SiO2 (P6222)
functional: PBE+D3(BJ)
calculated smallest direct gap: 5.681 eV
measured: SiO2 (P42/mnm): optical gap 8.75 eV (single crystal, 290 K, optical absorption threshold)

Al2NBr (R3m), at 1 GPa
functional: MACE-MPA-0 (machine-learned potential)
volume: 18.4 Å³/atom

Ba4AlSn3 (Pmm2)
functional: revTPSS
remark: doubtful: it includes the strain energy of another functional's geometry
formation energy: -0.63 eV/atom

ScInN2 (R-3m), at 6 GPa
functional: PBE
volume: 12.0 Å³/atom

calcium zirconate (No. 62)
functional: PBEsol
volume: 13.7 Å³/atom
measured: volume 12.87 Å³/atom (diffraction)

NbWTi2O8 (Cm)
functional: LDA
density of states within about 0.4 eV of the Fermi level: 0.179 states/eV per atom

CrTiHfN₃ (No. 156)
functional: RPBE
density of states within about 0.2 eV of the Fermi level: 0.396 states/eV per atom
spin polarisation near the Fermi level: 4.19 %
largest spin moment on one atom: 1.942 μB

Fe₂SeS (No. 26)
functional: LDA
lowest optical phonon at the zone centre (negative if imaginary): 111.0 cm⁻¹

Nb₂CN (No. 59), +2% uniaxial strain along [001], other dimensions held
functional: PBEsol
mean distance to the nearest neighbour: 2.192 Å
shortest distance from Nb to its first shell of neighbours: 2.189 Å
longest distance from Nb to its first shell of neighbours: 2.289 Å

MnWPAs (No. 156)
functional: MACE-MPA-0 (machine-learned potential)
remark: not the ground state
lowest optical phonon at the zone centre (negative if imaginary): 134.7 cm⁻¹

Cd₂AsBr (No. 156), +0.5% biaxial strain in the (0001) plane
functional: PBE
remark: without LO-TO splitting
highest zone-center phonon: 200 cm-1

M'-yttrium tantalate, +1.6% biaxial strain in the (001) plane
functional: PBE
lattice constant a: 5.230 Å
lattice constant b: 5.628 Å
lattice constant c: 5.281 Å
density: 7.175 g/cm³
mean distance to the nearest neighbour: 1.995 Å
shortest distance from O to its first shell of neighbours: 1.893 Å
measured: YTaO4 (M' monoclinic, P2/c): density 7.55 g/cm³ (lightly doped phosphor); YTaO4 (P2/c): a = 5.109, c = 5.296 Å (powder, synchrotron X-ray diffraction, on the paper's own axes)

In₃GaSe₃S (No. 156), +0.5% biaxial strain in the (0001) plane
functional: PBE+D3(BJ)
lattice constant a: 3.947 Å
lattice constant c: 16.25 Å
density: 5.176 g/cm³
mean distance to the nearest neighbour: 2.591 Å
shortest distance from In to its first shell of neighbours: 2.550 Å
longest distance from In to its first shell of neighbours: 2.787 Å

PtPdNi₂Si₂ (No. 156)
functional: LDA
volume: 12.8 Å³/atom

Li₄AgCl₅ (No. 166)
functional: PET-MAD-S 1.6 (machine-learned potential)
formation energy: -1.79 eV/atom

WMoS₂Se₂ (No. 156), -1% uniaxial strain along [11-20]
functional: GFN1-xTB (tight binding)
volume: 18.0 Å³/atom

Ge3Si7 (Imm2), at 4 GPa
functional: LDA
volume: 19.4 Å³/atom

hexagonal zirconium monophosphide
functional: rSCAN
density of states within about 0.2 eV of the Fermi level: 0.276 states/eV per atom

Sc₅NiSb₃ (No. 193)
functional: PBEsol
density of states within about 0.4 eV of the Fermi level: 0.930 states/eV per atom

In₂NP (No. 156), +0.8% biaxial strain in the (10-10) plane
functional: PET-OMat-S (machine-learned potential)
energy relative to the unstrained cell: 1.087 meV/atom
mean in-plane stress, positive in tension: 1.067 GPa

NiAs-type chromium antimonide, at 15 GPa
functional: PBEsol
volume: 17.1 Å³/atom
measured: CrSb (P63/mmc) at ambient pressure: volume 19.88 Å³/atom (diffraction)

K₂Na₂OBr₂ (No. 139)
functional: HSE06@PBE
calculated band gap: 2.70 eV

WMoTe4 (P-6m2)
functional: r²SCAN
calculated band gap: 0.85 eV

potassium hexafluoromolybdate(III) (No. 225), at 15 GPa
functional: PBEsol
remark: doubtful
largest spin moment on one atom: 1.503 μB

In₄P₂NSb (No. 160), +1% biaxial strain in the (0001) plane
functional: PBEsol
calculated band gap: 0.00 eV

HfTa2Si6 (C222), +2.4% biaxial strain in the (010) plane
functional: PBE
density of states within about 0.2 eV of the Fermi level: 0.231 states/eV per atom
energy relative to the unstrained cell: 22.24 meV/atom
mean in-plane stress, positive in tension: 9.401 GPa

Al4P2AsSb (Pmm2)
functional: GLLB-SC
electron effective mass: 0.29 m_e

InZrCN (No. 123)
functional: rSCAN
density of states within about 0.2 eV of the Fermi level: 0.184 states/eV per atom
mean Fermi velocity: 7.625 10⁵ m/s

Ba₁₀InAl₁₀Bi (No. 25), +2.4% biaxial strain in the (001) plane, other dimensions held
functional: SevenNet-l3i5 (machine-learned potential)
energy relative to the unstrained cell: 7.070 meV/atom
mean in-plane stress, positive in tension: 1.362 GPa

Hg₂MgZn₃Se₆ (No. 9)
functional: PBEsol
density: 6.062 g/cm³
mean distance to the nearest neighbour: 2.487 Å
lattice constant a: 13.73 Å
lattice constant b: 12.39 Å
lattice constant c: 7.161 Å
β of the conventional cell: 99.99 °

FeNiB₂ (No. 31), +2% biaxial strain in the (001) plane
functional: LDA
volume: 7.7 Å³/atom

WSnS4 (Imma), +0.5% uniaxial strain along [010]
functional: rev-vdW-DF2
density of states within about 0.4 eV of the Fermi level: 0.396 states/eV per atom